Tl4HfSe4 (P-1): calculated and measured properties

Volume. Measurements give 28.61 Å³/atom (296 K, diffraction). Calculations give 28.67 Å³/atom with r²SCAN+rVV10.